DFT results

Compound & Space group & System & experiment & Method & Result \\
\hline
MnGeCl4 & C2/m & Cu_{i}^{×} defect, 36-atom supercell, elemental reference states & - & rVV10 & E_f 2.0 eV \\
theta-Al2O3 & - & - & a = 11.854, b = 2.904, c = 5.622 Å (neutron powder diffraction, on the paper's own axes) & GGA-PBEsol & length of lattice vector a 11.81 Å; lattice parameter b 2.919 Å; cell length c 5.635 Å \\
TaHfSi2C4 & P3m1 & (11-20) face, d_slab = 6.5 Å & - & r²SCAN & calculated smallest direct gap 0.948 eV \\
CdLiCsO2 & C2/m & - & - & BLYP & volume 19 Å^3/atom \\
chalcopyrite MgGeP2 & - & - & - & r²SCAN & length of lattice vector a 5.765 Å; cell length c 10.62 Å \\
Sn2AuPdLa & P21/m & (010) face, d_slab = 9.2 Å & - & HISS+SOC & mean density of states in a window of roughly ±0.2 eV centred on E_F 0.434 states/eV per atom \\
Al2Ru & Fddd & Ag_{Ru} defect, 1 of 8 replaced & - & SevenNet-l3i5 (machine-learned potential) & ΔE_sub 2.3 eV \\
Sn4Pb4Se2Te5S & C2/m & - & - & GGA-PBEsol & Debye temperature (elastic) 210.2 K \\